Computed values

| compound | space group | case | functional | remark | highest Γ-point phonon frequency [1/cm] | observed |
|---|---|---|---|---|---|---|
| MoTi | Pm3̄m | - | GGA-PBEsol | without LO-TO splitting | 249 | - |
| c-BN | - | - | SevenNet-0+D3(BJ) (machine-learned potential) | without LO-TO splitting | 815 | highest zone-centre phonon 1055 cm⁻¹ (zinc blende, UV Raman) |
| TiPdGe | F-43m | - | PET-OMAD-S (machine-learned potential) | without LO-TO splitting | 247 | - |
| B2 RuAl | Pm-3m | +3% shear strain between [110] and [001] | PET-OMat-S (machine-learned potential) | without LO-TO splitting | 327 | - |
| layered LiCoO2 | R-3m | +1.5% biaxial strain in the (0001) plane, other dimensions held | PET-OMAD-S (machine-learned potential) | without LO-TO splitting | 581 | unstrained LiCoO2 (rhombohedral layered, R-3m): highest zone-centre phonon 595 cm⁻¹ (Raman spectroscopy) |
| zinc-blende ZnSe | F-43m | at 1 GPa | PET-OMAD-S (machine-learned potential) | without LO-TO splitting | 213 | ZnSe (zinc blende, F-43m) at ambient pressure: highest zone-centre phonon 205 cm⁻¹ (powder, 300 K, Raman scattering) |
| MoGeSi | P4/nmm | - | r²SCAN | without LO-TO splitting | 402 | - |
| MgSiO3 | R-3c | - | GGA-PBEsol | without LO-TO splitting | 1043 | MgSiO3 (R-3): highest zone-centre phonon 802 cm⁻¹ (powder, 293 K, Raman spectroscopy) |
| Al₂AsBP₂ | I4̄m2 | - | PET-OMat-S+D3(BJ) (machine-learned potential) | without LO-TO splitting | 643 | - |
| niggliite (PtSn) | - | pressurized to 4 GPa | LDA | without LO-TO splitting | 207 | - |
| Ti2RuAl | P4/mmm | - | r²SCAN | without LO-TO splitting | 329 | - |
| AuCuSn2 | P-3m1 | - | r²SCAN | without LO-TO splitting | 204 | - |
| cubic SZn | - | +2.4% (001) biaxial strain | GGA-PBE | without LO-TO splitting | 256 | unstrained SZn (F-43m): highest zone-centre phonon 277.5 cm⁻¹ (16 K, Raman scattering) |
| LiI | Fm-3m | +0.75% biaxial strain in the (001) plane | GGA-PBEsol | without LO-TO splitting | 172 | LiI (Fm-3m): highest zone-centre phonon 144 cm⁻¹ (film, far-infrared transmission) |
| AlIn₂P₃ | I4̄m2 | - | GGA-PBEsol | without LO-TO splitting | 406 | - |
| half-Heusler CoSbTi | - | pressurized to 2 GPa | PET-OMAD-S (machine-learned potential) | without LO-TO splitting | 255 | CoSbTi (half-Heusler, F-43m) at ambient pressure: highest zone-centre phonon 264 cm⁻¹ (300 K, Raman spectroscopy) |